First-principles data

rhombohedral GaInO3 (space group R3c, No. 161) / optB88-vdW / reciprocal of the direction-averaged inverse hole effective mass 1.585 m₀
TaN (space group P-62m), +3% biaxial strain in the (0001) plane, other dimensions held / DFT-PBEsol / strain-induced change in total energy 45.75 meV per atom / average in-plane normal stress (+ tensile, − compressive) 20.59 GPa
tetragonal SrBaRu2O6 (space group P4/mmm, No. 123) / DFT-PBEsol / cell length a 3.947 Å / unit cell dimension c 7.887 Å / D_calc 7.069 g/cm^3 / nearest-neighbor distance averaged over all atoms 2.128 Å / distance from strontium to the closest atom in its first coordination shell 2.742 Å / largest Sr–ligand distance in the first coordination shell 2.791 Å
anti-CdCl2-type cesium monoxide (space group R-3m, No. 166), +2.4% (0001) biaxial strain, out-of-plane dimension fixed / r2SCAN+D3(BJ) / strain-induced change in total energy 3.936 meV per atom / average in-plane normal stress (+ tensile, − compressive) 0.756 GPa
Sr2HfTiO6 (space group Fm-3m), -3.6% uniaxial strain along [001], other dimensions held / DFT-PBE / strain-induced change in total energy 20.33 meV per atom / uniaxial stress (tension positive) -14.26 GPa
Rb2CaHfSe4 (space group C2/m), +1.2% uniaxial strain along [100] / HSE06@PBE / theoretical electronic band gap 1.91 eV
orthorhombic LiCr3O8 (space group Pnnm, No. 58) / DFT-r2SCAN (remark: not the ground state) / formation energy per atom -2.03 eV per atom
orthorhombic WMo3Ru12 (space group Pmm2, No. 25), under uniaxial strain of -1% in the [001] direction / DFT-PBEsol / largest W–ligand distance in the first coordination shell 2.730 Å / mean lateral strain ε_lat 0.278 %
MoSeTe (space group P63mc), +1.5% biaxial strain in the (0001) plane, other dimensions held / HSE06@PBE / theoretical minimum direct band gap 1.636 eV
Ag5Sb2Ni3O10 (space group P-1) / DFT-r2SCAN / total magnetic moment per atom 0.13 μB per atom
orthorhombic MgPtMnO4 (space group Imma, No. 74), (110)-layered antiferromagnetic order / DFT-PBEsol / theoretical electronic band gap 0.00 eV
monoclinic In4TeSeS2 (space group Pm, No. 6), -2.25% equibiaxial strain in (001) / HSE06@PBE / theoretical electronic band gap 0.63 eV
A15 Mo3Ga (space group Pm-3n) / DFT-PBEsol / formation energy per atom -0.20 eV per atom [observed: formation enthalpy -66.4 kJ/mol, or -0.172 eV/atom (powder, high-temperature direct synthesis calorimetry)]
orthorhombic GaBN2 (space group Pmm2, No. 25), P = 1.5 GPa / rev-vdW-DF2 / theoretical minimum direct band gap 2.308 eV
rhombohedral AuAl (space group R-3m, No. 166) / DFT-r2SCAN / D_calc 11.07 g/cm^3 / nearest-neighbor distance averaged over all atoms 2.698 Å / cell length a 3.098 Å / unit cell dimension c 12.12 Å / shortest Au nearest-neighbor distance 2.698 Å [observed: AuAl (distorted MnP (B31) type, P21/m): density 11 g/cm³ (X-ray density, Guinier X-ray diffraction)]
tetragonal RuCuAl2 (space group P4/mmm, No. 123) / PET-OMat-S (machine-learned potential) / C44 99.11 GPa / VRH Poisson's ratio 0.264 / polycrystalline longitudinal sound velocity 6.308 km/s / speed of sound (shear waves, polycrystal) 3.574 km/s / Debye temperature from elastic constants 497.9 K
hexagonal close-packed osmium, under uniaxial strain of -1% in the [11-20] direction / DFT-PBEsol (remark: without LO-TO splitting) / top zone-centre optical mode 221 1/cm
trigonal VSnS3Se (space group P3m1, No. 156) / PW91 / D(E) averaged from about 0.2 eV below to about 0.2 eV above EF 0.444 states/eV per atom / spin polarization near the Fermi level 71.29 % / maximum spin magnetic moment on a single atom 1.154 μB
orthorhombic InB5As6 (space group Amm2, No. 38) / GFN1-xTB (tight binding) (remark: doubtful: it relaxed to a cell whose proportions differ from the given one's by over 8%) / V/N 17.5 A^3/atom
tetragonal Sn2TiNbO6 (space group P4/mmm, No. 123) / DFT-PBE / D(E) averaged from about 0.2 eV below to about 0.2 eV above EF 0.281 states/eV per atom / spin polarization near the Fermi level 4.14 % / maximum spin magnetic moment on a single atom 0.093 μB
monoclinic Al4P2AsSb (space group Cm, No. 8) / PBE+D3 / V/N 23.6 A^3/atom
tetragonal ErNiAuGa2 (space group P4/nmm, No. 129) / DFT-PBE / cell length a 4.197 Å / unit cell dimension c 10.13 Å
monoclinic Sn2Pt2S7Se (space group Cm, No. 8), under uniaxial strain of -2% in the [010] direction / DFT-PBE / electron band mass 0.45 m₀
MoRu3 (space group P-6m2) / DFT-PBE / D(E) averaged from about 0.2 eV below to about 0.2 eV above EF 0.983 states/eV per atom / Fermi-surface average of vF 4.646 10⁵ m/s
ZrN (space group P63/mmc), -1.5% biaxial strain in the (0001) plane, other dimensions held / DFT-PBE / D(E) averaged from about 0.2 eV below to about 0.2 eV above EF 0.278 states/eV per atom / strain-induced change in total energy 11.23 meV per atom / average in-plane normal stress (+ tensile, − compressive) -9.792 GPa
monoclinic PdCrO2 (space group C2/m, No. 12), under uniaxial strain of -3% in the [010] direction / DFT-r2SCAN / total magnetic moment per atom 0.00 μB per atom
rhombohedral elemental antimony (space group R-3m, No. 166) / SevenNet-0 (machine-learned potential) / V/N 32.1 A^3/atom [observed: volume 29.99 Å³/atom (78 K, diffraction)]
tetragonal YSc2N3 (space group I4/mmm, No. 139) / HSEsol / theoretical electronic band gap 0.92 eV
cubic perovskite barium zirconium oxide, P = 4 GPa / MACE-MPA-0 (machine-learned potential) / incompressibility 168 GPa
trigonal GeSi3C3Sn (space group P3m1, No. 156) / DFT (LDA) (remark: doubtful: it includes the strain energy of another functional's geometry) / formation energy per atom 0.04 eV per atom
tetragonal nickel dibromide (NiBr2) (space group P42/mnm, No. 136) / vdW-DF-C09 (remark: doubtful; without LO-TO splitting) / top zone-centre optical mode 229 1/cm
antifluorite sodium monoxide, strained +3% in shear between [001] and [110] / DFT-PBEsol / nearest-neighbor distance averaged over all atoms 2.365 Å / distance from oxygen to the closest atom in its first coordination shell 2.365 Å / largest O–ligand distance in the first coordination shell 2.425 Å